Formula, Symmetry, Case, Theory, Remark, Theoretical largest gap near EF [eV], Theoretical energy gap between occupied and unoccupied states [eV], expt.
rhombohedral CdCN2, #166, "germanium-on-carbon substitution (Ge_C), 1-in-16 replacement", LMBJ, -, 3.181, 3.181, -
V2IrCoGe2, Pm, "Nb substituting for V (site 2 of 8), 1 in 16", DD-r2SCANH, -, 0.809, 0.809, -
WMo3SSe7, Pm, -, DD-PBE0, -, 1.259, 1.259, -
triclinic Y7RuO12, #1, middle one of the dopant pairs, DFT-r2SCAN, -, 0.740, 0.740, -
monoclinic Mn2GeBr6, #12, "tellurium-on-bromine substitution (Te_Br) (next to 2 Ge and 1 Mn), 1-in-24 replacement", DFT (LDA), -, 0.607, 0.192, -
triclinic Ca2Mn2O2SSe, #1, "aluminum-on-manganese substitution (Al_Mn) (9-fold site), 1-in-8 replacement", DFT-r2SCAN, -, 1.205, 0.719, -
monoclinic SnPSe3, #14, -, DD-r2SCANH, -, 2.549, 2.549, band gap 1.73 eV (single crystal)
orthorhombic CsHg2InSe4, #23, "sulfur-on-selenium substitution (S_Se), 1-in-16 replacement", DFT (LDA), -, 1.372, 1.372, -
ZrTeS4, -, two-dimensional structure, DFT-HSE06, -, 1.783, 1.783, -
AlOCl, -, two-dimensional structure, DFT-HSE06, -, 5.830, 5.830, -
MgGeP2O8, C2/m, -, HISS, -, 6.655, 6.655, -
orthorhombic La2CuSbS5, #46, "bismuth-on-antimony substitution (Bi_Sb), 1-in-4 replacement", DFT-HSE06, -, 2.371, 2.371, undoped La2CuSbS5 (Ima2): band gap 2.06 eV
monoclinic YSc3Al4N8, #8, "phosphorus-on-nitrogen substitution (P_N) (site 5 of 8), 3.12% P doping", GW (G₀W₀@r2SCAN), "doubtful: the cells may differ in a second way, such as a distortion that only some of them made, so their differences needn't come from the stated change", 2.143, 2.143, -
triclinic In2Ga2Al3P7, #1, "neutral indium-on-gallium antisite (In_Ga) (site 2 of 2), 28-atom host supercell", PBEsol+D3, -, 1.406, 1.406, -
tetragonal SrTiO3, #140, "ruthenium-on-titanium substitution (Ru_Ti), 1-in-8 replacement", r2SCAN+D3(BJ)-ATM, "doubtful: the run may have ended in a false, metastable or unconverged electronic or spin state", 0.849, 0.000, "undoped SrTiO3 (perovskite, I4/mcm): band gap 3.26 eV (single crystal, 3 K, optical absorption)"
rhombohedral RbZn4P3, #166, "antimony-on-phosphorus substitution (Sb_P) (4-fold site), 1-in-12 replacement", DD-r2SCANH, -, 0.997, 0.997, -